According to rev-vdW-DF2, SiGe5Sb8 (space group Pm) (remark: doubtful: it includes the strain energy of another functional's geometry) has a ΔE$_{f}$ of 0.3 eV per atom. At the EAM (force field) level, cubic WCo (space group No. 221) shows an ω$_{max}$(Γ) of the simulation cell of 239.5 cm^-1. At the optB88-vdW level, cubic Ti (titanium) (space group No. 225) (at p = 2 GPa) shows a DOS within ~0.2 eV of E$_{F}$ of 1.660 states/eV per atom, a ⟨v$_{F}$⟩ of 3.593 10⁵ m/s and a relative enthalpy ΔH vs. the P6/mmm polymorph of 75.10 meV/atom. According to HSEsol, MoNa2O6Ti (space group R3, #146) has a calculated smallest direct gap of 3.322 eV. According to r2SCAN+rVV10, monoclinic La$_{3}$YO$_{6}$ (space group No. 8) has a calculated smallest direct gap of 4.325 eV. At the r²SCAN level, cubic perovskite LiWO$_{3}$ (space group No. 221) shows a ΔE$_{f}$ of -2.2 eV per atom. According to HSE06@PBE, GaAl2N3 (space group Cmc21) (-1.6% biaxial strain in the (001) plane) has a calculated smallest direct gap of 4.833 eV. Measurements on GaAl2N3 (alloy, P63mc) find a band gap of 4.87 eV (film, optical transmittance and reflectance). According to HSE, a two-dimensional structure of AsSbSeTe$_{2}$ has a CBM depth below vacuum of 4.3 eV.